{"compound": "aluminium tetraoxycarbide", "space_group": "I-4", "method": "r²SCAN", "computed band gap [eV]": 3.75}
{"compound": "SiS", "space_group": "Cmc21", "system": "+2% biaxial strain in the (010) plane", "method": "r2SCAN+D3(BJ)", "remark": "doubtful: so small a gap may close between the k-points", "computed band gap [eV]": 0.10}
{"compound": "ZnHgSe2", "space_group": "Cm", "system": "+1% [001] uniaxial strain", "method": "HSE", "computed band gap [eV]": 0.90}
{"compound": "Zr2BiSb", "space_group": "R3m", "system": "-1.5% uniaxial strain along [0001]", "method": "r²SCAN", "computed band gap [eV]": 0.00}
{"compound": "KNaCdSe2", "space_group": "I-4m2", "system": "using the KNaCdTe2 cell parameters", "method": "DFT-LDA", "computed band gap [eV]": 0.76}
{"compound": "Mo2SSeTe2", "space_group": "R3m", "system": "biaxial ε∥ = +1.2%, (0001) plane", "method": "HSE", "computed band gap [eV]": 0.66}
{"compound": "AgRuAu2", "space_group": "I-4m2", "method": "HSE", "computed band gap [eV]": 0.00}
{"compound": "MgAg2GeS4", "space_group": "I-4", "method": "RS-DDH+SOC", "computed band gap [eV]": 2.59}
{"compound": "Ag2CdGeS2Te2", "space_group": "Fmm2", "method": "HISS", "computed band gap [eV]": 0.89}
{"compound": "Mg2STe", "space_group": "R-3m", "method": "DFT-LDA", "remark": "doubtful: the gap is so narrow that the bands may be crossed or inverted", "computed band gap [eV]": 0.07}
{"compound": "CaN6", "space_group": "Fddd", "method": "r²SCAN", "computed band gap [eV]": 3.90}
{"compound": "Cs5F4Cl", "space_group": "C2/m", "system": "sheared by +1.12% between the [100] and [010] axes", "method": "GGA-PBEsol", "computed band gap [eV]": 5.15}
{"compound": "InGa5As6", "space_group": "P31m", "system": "-3% uniaxial strain along [11-20]", "method": "DD-RSH-CAM", "computed band gap [eV]": 1.01}
{"compound": "barium zinc oxide", "space_group": "Cmcm", "system": "biaxial ε∥ = +1%, (010) plane", "method": "N12-SX", "computed band gap [eV]": 3.90}
{"compound": "L12 Ni3In", "method": "HISS", "computed band gap [eV]": 0.00, "experiment": "Ni3In (P63/mmc): band gap = 0 eV (a metal, no gap)"}
{"compound": "La2IrCuC", "space_group": "P4/mmm", "method": "HSE", "computed band gap [eV]": 0.00}